Calculated properties

When FePt2Ni (Pmmm) is calculated with MACE-MPA-0 (machine-learned potential), the VRH shear modulus G is 87.95 GPa, the E_Hill is 232.1 GPa, the Poisson's ratio (Voigt–Reuss–Hill average) is 0.320, the longitudinal wave velocity of the polycrystalline aggregate is 4.664 km s⁻¹, the speed of sound (shear waves, polycrystal) is 2.402 km s⁻¹ and the ΘD (elastic) is 334.3 K.
When a (100)-oriented slab of ordered Ba0.8Sr0.2 (slab thickness ca. 11 Å, Miller indices {210} referred to the underlying cubic lattice) is calculated with DFT (PBEsol), the unit-cell parameter a is 4.852 Å, the cell parameter along the b axis is 10.82 Å, the average nearest-neighbor distance ⟨dNN⟩ is 4.136 Å and the vertical height h between the lowest and highest atoms is 9.635 Å.
We ran HSE06 hybrid DFT on the (110) facet of HgTe (F-43m, cubic) (slab thickness = 13.8 Å) and found that its EA is 4.37 eV. In the lab, HgTe (F-43m) shows an electron affinity of 5.5 eV.
When fcc Ba is calculated with r2SCAN meta-GGA, the unit-cell parameter a is 6.451 Å, the D_calc is 3.397 g/cm³, the average nearest-neighbor distance ⟨dNN⟩ is 4.562 Å and the minimum interatomic distance is 4.562 Å. When Ba (bcc, Im-3m) is measured, the density is 3.59 g/cm³ (293 K, X-ray diffraction).
When neutral lithium at an interstitial site in SnHfS4 (P-3m1, trigonal) (24-atom supercell, referenced to the pure elements) is calculated with MACE-MPA-0+D3(BJ) (machine-learned potential), the defect formation enthalpy ΔHf is -1.91 eV.
We ran DFT (PBE) on a neutral Zn-on-Te antisite in ZnTe (I-4m2) (under -1% of biaxial strain in the (001) plane, 32-atom cell, Te-rich) and found that its defect formation enthalpy ΔHf is 3.99 eV.
We ran MACE-MPA-0 (machine-learned potential) on the (001) facet of B20 CoSi (P213, cubic) (slab thickness = 6.6 Å) and found that its γ_surf is 1.98 J/m².
When the (11-20) surface of Li2CdZnP2 (R3m) (8.4 Å film) is calculated with PBE0@PBE, the calculated min. direct gap is 2.455 eV.
We ran HSE06+D3(BJ) on the (110) facet of InAs (slab thickness = 6.6 Å) and found that its VBM depth below vacuum is 5.30 eV. Experimentally, it has an ionisation energy of 5.42 eV ((110) face).
We ran DFT (PBE) on the (10-10) facet of NiAs-type BiNi (slab thickness = 7.1 Å) and found that its mean density of states in a window of roughly ±0.2 eV centred on EF is 0.928 states/eV per atom.
We ran DFT (PBEsol) on a neutral sulfur vacancy defect (site 1 of 4) in K2Sb4S7 (C2/c, monoclinic) (26-atom supercell, referenced to the pure elements) and found that its defect formation enthalpy ΔHf is 1.43 eV.
When the (100) facet of orthorhombic perovskite ZrSrO3 (Pnma, orthorhombic) (slab thickness = 11.8 Å) is calculated with MACE-MPA-0 (machine-learned potential), the γ_surf is 1.07 J/m².